When As_C in Ge7C (space group P-43m) (substituted fraction x = 1/4) is calculated with DFT-r2SCAN (remark: doubtful: it includes the strain energy of another functional's geometry), the substitution energy is -2.36 eV.
We ran DFT-PBE on Si_Ga (next to 1 As and 3 P) in Ga3PAsSb (space group P3m1) (substituted fraction x = 1/12) (remark: doubtful) and found that its substitution energy is 1.21 eV.
We ran DFT-r2SCAN on the (10-10) surface of GaAl (space group R-3m) (10.0 Å film) (remark: doubtful) and found that its density of states within about 0.2 eV of the Fermi level is 0.385 states/eV per atom.
When a (110)-oriented TiFe surface (space group Pm-3m) (film 12.4 angstroms in thickness) is calculated with DFT-r2SCAN, the mean distance to the nearest neighbour is 2.492 Å, the distance between the film's outermost nuclei is 10.45 Å and the shortest distance between two atoms is 2.395 Å.
We ran DFT-HSE06 on In_Sn in ordered Sn0.5Ge0.5Se2 (space group I-4) (1-in-5 doping, with +1.5% equibiaxial strain parallel to (001)) and found that its computed widest gap near the Fermi level is 1.972 eV, its computed gap between filled and empty levels is 0.213 eV, its net spin moment of the cell is 1 μB and its largest spin moment on one atom is 0.082 μB.
We ran DFT-PBEsol on the (11-20) surface of Ga5As4Sb (space group R3m) (4.1 Å film) and found that its ionization energy is 5.14 eV.
As measured, CsMnI3 (P63/mmc) has an ordered moment of 3.7 μB (powder, for Mn, neutron diffraction). When CsMnI3 (space group P63/mmc) is calculated with DFT-HSE06, the computed widest gap near the Fermi level is 3.962 eV, the computed gap between filled and empty levels is 3.962 eV and the largest spin moment on one atom is 4.514 μB.
We ran DFT-PBEsol on neutral v_Nb in HfNbN2 (space group P3m1) (relative to the pure elements, supercell of 36 atoms) and found that its formation energy is 3.26 eV.
When neutral v_Ta (site 1 of 2) in YScTa2O8 (space group P2) (calculated in a cell of 24 atoms) is calculated with DFT-r2SCAN (remark: doubtful), the largest spin moment on one atom is 0.785 μB.
We ran MACE-MPA-0 (machine-learned potential) on YAl3P3N (space group Cm) and found that its formation energy is -0.87 eV/atom.
We ran DFT-PBE on neutral Co_Al (next to 8 Al and 4 Mo) in TiMoCoAl5 (space group P4/mmm) (calculated in a cell of 32 atoms) and found that its density of states within about 0.4 eV of the Fermi level is 0.845 states/eV per atom, its spin polarisation near the Fermi level is -3.07 %, its net spin moment of the cell is 3.228 μB and its largest spin moment on one atom is 1.598 μB.
When a (11-20)-oriented Zn3SSe2 surface (space group P3m1) (film 6.0 angstroms in thickness) is calculated with HSE06@PBE, the electron affinity is 3.50 eV.
Experiment gives Cu2O (Pn-3m) a band gap of 2.17 eV (cuprite). We ran DFT-HSE06 on Cu2O (space group Pn-3m) and found that its computed smallest direct gap is 1.958 eV.
When In_Pd (site 4 of 4) in Pd7Ga3 (space group C2/m) (14.3% In-doped) is calculated with DFT-r2SCAN, the density of states within about 0.4 eV of the Fermi level is 0.348 states/eV per atom.
We ran PET-OMat-S (machine-learned potential) on GaAlAsBi (space group R3m) and found that its shear modulus (Hill average) is 25.51 GPa, its Young's modulus (Hill average) is 64.32 GPa, its elastic constant C11 is 79.68 GPa, its elastic constant C12 is 27.05 GPa, its elastic constant C13 is 24.54 GPa and its elastic constant C33 is 91.52 GPa.
When CeHfO4 (space group P4/mmm) is calculated with DFT-PBEsol, the mean electronic relative permittivity is 6.669 and the long-wavelength refractive index (mean over directions) is 2.583.
We ran DFT-PBE on C_N in cubic GaN (substituted fraction x = 1/16) and found that its lattice constant a is 4.560 Å, its mean distance from the doped site to its 4 nearest neighbours is 1.970 Å and its change in volume per atom is 0.695 %.
When Ga10AlSbP12 (space group P1) is calculated with DFT-r2SCAN (remark: doubtful: it includes the strain energy of another functional's geometry), the formation energy is -0.40 eV/atom.
When a (010)-oriented Cd3S2Se surface (space group Imm2) (film 12.6 angstroms in thickness) is calculated with HSE06@PBE, the electron affinity is 4.31 eV.
When the (101) surface of LaCo2Ge2 (space group I4/mmm) (3.8 Å film) is calculated with DFT-PBE, the work function is 4.21 eV.
When a sheet of BiSbTe3 (space group R3m) (2 layers) is calculated with PBE+D3(BJ), the computed smallest direct gap is 0.487 eV.
We ran AM05 on a thin film exposing the (10-10) face of Fe2Ni (t_film ≈ 10 Å, surface ∥ parent {211}_cubic, outermost Fe → Ru) and found that its work function is 4.62 eV.
When YInGa4Al2N8 (space group Cm) is calculated with BLYP, the volume is 13.3 Å³/atom.
We ran MACE-MPA-0 (machine-learned potential) on GaAl5P4Sb2 (space group Cm) and found that its bulk modulus is 75 GPa.
We ran DFT (LDA) on Fe2CoNiB2 (space group Cm) and found that its density of states within about 0.4 eV of the Fermi level is 0.781 states/eV per atom, its spin polarisation near the Fermi level is -43.16 % and its largest spin moment on one atom is 2.167 μB.
When N_Se (6-fold site) in a sheet of Sb2SeTe2 (substituted fraction x = 1/4) is calculated with PBE+D3(BJ) (remark: doubtful), the work function is 4.90 eV.
We ran PBE+D3 on InGaSSe (space group P3m1) and found that its computed band gap is 0.69 eV.
When neutral v_Bi (site 1 of 2) in Bi2TiWO8 (space group C2) (calculated in a cell of 24 atoms) is calculated with DFT-PBE, the computed widest gap near the Fermi level is 1.947 eV and the computed gap between filled and empty levels is 0.467 eV.
We ran DFT-PBEsol on a (100)-oriented CoNiGeSi surface (space group P2_1) (film 13.5 angstroms in thickness) and found that its work function is 4.81 eV.
When a (100)-oriented In2GaNAs2 surface (space group Imm2) (film 5.8 angstroms in thickness) is calculated with DFT-PBEsol, the electron affinity is 4.29 eV.
We ran DFT-r2SCAN on a (010)-oriented MgCdZn2O4 surface (space group Amm2) (film 7.9 angstroms in thickness) and found that its ionization energy is 5.65 eV.
When a (11-20)-oriented SnGeSeTe surface (space group R3m) (film 4.2 angstroms in thickness) is calculated with HSE06@PBE, the electron affinity is 3.66 eV.